Calculated properties

According to PET-MAD-S 1.6 (machine-learned potential), rock-salt SnAs [Fm-3m] (remark: without LO-TO splitting) has a highest phonon wavenumber at q = 0 (without LO–TO splitting) of 49 1/cm. At the MACE-MPA-0+D3(BJ) (machine-learned potential) level, InGaSSe [P3m1] (+1.2% (0001) biaxial strain) (remark: without LO-TO splitting) shows a highest phonon wavenumber at q = 0 (without LO–TO splitting) of 292 1/cm. According to PBEsol, ScNbO4 [P-4m2] (remark: without LO-TO splitting) has a highest phonon wavenumber at q = 0 (without LO–TO splitting) of 659 1/cm. At the MACE-MPA-0+D3(BJ) (machine-learned potential) level, gray selenium (Se) (-2.4% (0001) biaxial strain) (remark: doubtful: it relaxed to a cell whose proportions differ from the given one's by over 8%; without LO-TO splitting) shows a highest phonon wavenumber at q = 0 (without LO–TO splitting) of 196 1/cm. Measurements on unstrained Se (trigonal, P3121) find a highest zone-centre phonon of 237 cm⁻¹ (A1 Raman). According to PW91, Zn2STe [P-4m2] (remark: without LO-TO splitting) has a highest phonon wavenumber at q = 0 (without LO–TO splitting) of 266 1/cm. According to PBEsol, rutile SnO₂ [P4₂/mnm] (remark: without LO-TO splitting) has a highest phonon wavenumber at q = 0 (without LO–TO splitting) of 733 1/cm. Experimentally, it has a highest zone-centre phonon of 781 cm⁻¹ (Raman). At the rev-vdW-DF2 level, orthorhombic SiSe₂ (-0.75% (001) biaxial strain) (remark: without LO-TO splitting) shows a highest phonon wavenumber at q = 0 (without LO–TO splitting) of 483 1/cm. When unstrained SiSe2 (bulk chain structure of edge-sharing tetrahedra, Ibam) is measured, the highest zone-centre phonon is 515 cm⁻¹ (Raman). At the PET-MAD-S 1.6 (machine-learned potential) level, HfSiO₄ [I4₁/amd] (+2.4% [100] uniaxial strain) (remark: without LO-TO splitting) shows a highest phonon wavenumber at q = 0 (without LO–TO splitting) of 989 1/cm. In the lab, unstrained HfSiO4 (I41/amd) shows a highest zone-centre phonon of 1018 cm⁻¹ (Raman spectroscopy). According to PBE, InP (strained +1.2% in shear between [110] and [001]) (remark: without LO-TO splitting) has a highest phonon wavenumber at q = 0 (without LO–TO splitting) of 285 1/cm. When unstrained InP (zinc blende, F-43m) is measured, the highest zone-centre phonon is 305 cm⁻¹ (single crystal, 300 K, Raman scattering). At the BLYP level, CsBiO₃ [Pm3̄m] (remark: without LO-TO splitting) shows a highest phonon wavenumber at q = 0 (without LO–TO splitting) of 275 1/cm. At the GFN1-xTB (tight binding) level, hcp Cu [P6₃/mmc] (9 GPa) (remark: without LO-TO splitting) shows a highest phonon wavenumber at q = 0 (without LO–TO splitting) of 197 1/cm. At the PBE level, Cs₂GeCl₆ [Fm3̄m] (remark: without LO-TO splitting) shows a highest phonon wavenumber at q = 0 (without LO–TO splitting) of 284 1/cm. At the r²SCAN level, PbHg₂STe₂ [P3m1] (remark: without LO-TO splitting) shows a highest phonon wavenumber at q = 0 (without LO–TO splitting) of 162 1/cm. At the PBE level, rock-salt MgS [Fm-3m] (remark: without LO-TO splitting) shows a highest phonon wavenumber at q = 0 (without LO–TO splitting) of 227 1/cm. Measurements on MgS (Fm-3m) find a highest zone-centre phonon of 240 cm⁻¹ (infrared spectroscopy). At the PBEsol level, MgAl2ZrO6 [P4/mmm] (remark: without LO-TO splitting) shows a highest phonon wavenumber at q = 0 (without LO–TO splitting) of 876 1/cm. At the PBE level, ordered MgS₀.₅Se₀.₅ [P3m1] (remark: without LO-TO splitting) shows a highest phonon wavenumber at q = 0 (without LO–TO splitting) of 323 1/cm. According to r²SCAN, AlN (remark: without LO-TO splitting) has a highest phonon wavenumber at q = 0 (without LO–TO splitting) of 739 1/cm. Experiment gives AlN (F-43m) a highest zone-centre phonon of 646 cm⁻¹ (film, infrared spectroscopic ellipsometry). According to r²SCAN, La₂O₂Te [I4/mmm] (remark: without LO-TO splitting) has a highest phonon wavenumber at q = 0 (without LO–TO splitting) of 416 1/cm. At the PBE level, matlockite (PbFCl) [P4/nmm] (+3% biaxial strain in the (001) plane, other dimensions held) (remark: without LO-TO splitting) shows a highest phonon wavenumber at q = 0 (without LO–TO splitting) of 260 1/cm. At the PBEsol level, Lu2Sn2O7 [C2/m] (remark: without LO-TO splitting) shows a highest phonon wavenumber at q = 0 (without LO–TO splitting) of 881 1/cm. According to PBE, ZrHfO4 [P-4m2] (+2.4% uniaxial strain along [110]) (remark: without LO-TO splitting) has a highest phonon wavenumber at q = 0 (without LO–TO splitting) of 622 1/cm. At the PET-OMat-S (machine-learned potential) level, ordered Sn₀.₅Ge₂.₅N₄ [R3̄m] (remark: without LO-TO splitting) shows a highest phonon wavenumber at q = 0 (without LO–TO splitting) of 763 1/cm. At the r²SCAN level, SnS₂ [Fd3̄m] (+1% [110] uniaxial strain) (remark: without LO-TO splitting) shows a highest phonon wavenumber at q = 0 (without LO–TO splitting) of 321 1/cm. When unstrained SnS2 (P-3m1) is measured, the highest zone-centre phonon is 339 cm⁻¹ (single crystal, room-temperature far-infrared reflectivity). At the revPBE+D3(BJ) level, wurtzite BAs [P6₃mc] (remark: without LO-TO splitting) shows a highest phonon wavenumber at q = 0 (without LO–TO splitting) of 727 1/cm. In the lab, BAs (zinc blende, F-43m) shows a highest zone-centre phonon of 697.7 cm⁻¹ (single crystal, Raman spectroscopy).